mBJ run on tetragonal Hf2PbSiO8 in I-4m2 finished: hole eff. mass (directional harmonic avg.) = 1.614 m₀
LDA run on Sn2PtS6 in P-3m1 finished: C33 = 35.23 GPa, C44 = 20.24 GPa, Poisson's ratio from the Hill-averaged bulk and shear moduli = 0.250
GGA-PBEsol run on In3Al2P5 in I-4m2 finished: hole eff. mass (directional harmonic avg.) = 0.231 m₀
GGA-PBEsol run on o-HfO2 in Pca21 finished: hole eff. mass (directional harmonic avg.) = 1.901 m₀
MACE-MPA-0+D3(BJ) (machine-learned potential) run on LiF (lithium fluoride) finished: longitudinal acoustic velocity (polycrystalline average) = 7.514 km/s, isotropic aggregate V_S = 4.641 km/s, Debye temperature from elastic constants = 755.8 K; vs experiment: longitudinal speed of sound 7.2 km/s (298 K), transverse speed of sound 4.305 km/s (NaCl structure, polycrystal, derived from elastic constants and density, VRH average), Debye temperature 730 K
revPBE+D3(BJ) run on SnO in Pmn21, +2% uniaxial strain along [001] (remark: doubtful: it relaxed to a cell whose proportions differ from the given one's by over 8%) finished: theoretical bandgap = 1.18 eV; vs experiment: unstrained SnO (P4/nmm): band gap 0.7 eV (indirect, approximate)
SevenNet-l3i5 (machine-learned potential) run on SrAl2ZrO6 in P4/mmm finished: C44 = 122.6 GPa, Poisson's ratio from the Hill-averaged bulk and shear moduli = 0.251, longitudinal acoustic velocity (polycrystalline average) = 7.996 km/s, isotropic aggregate V_S = 4.612 km/s, Debye temperature from elastic constants = 700.2 K
LDA run on orthorhombic PbO (lead oxide) in Pmn21, -0.75% biaxial strain in the (010) plane finished: theoretical bandgap = 1.58 eV; vs experiment: unstrained PbO (α-PbO litharge, tetragonal, P4/nmm): band gap 1.92 eV
GGA-PBEsol run on zinc-blende HgSe in F-43m, +1.2% biaxial strain in the (111) plane (remark: without LO-TO splitting) finished: highest Γ-point phonon frequency = 125 cm-1; vs experiment: unstrained HgSe (F-43m): highest zone-centre phonon 132 cm⁻¹ (far-infrared reflectivity)
PBE+D3(BJ) run on trigonal ZrSn3S4Se4 in P3m1, -1.2% biaxial strain in the (0001) plane finished: ε_zz (z normal to the (0001) plane) = 0.831 %
PET-OMAD-S (machine-learned potential) run on rhombohedral Zr3N (zirconium nitride) in R-3c, -1.5% biaxial strain in the (0001) plane finished: volume = 17.2 Å³/atom
HSE run on hexagonal SrSnS3 (strontium tin sulfide) in P63mc finished: theoretical bandgap = 1.15 eV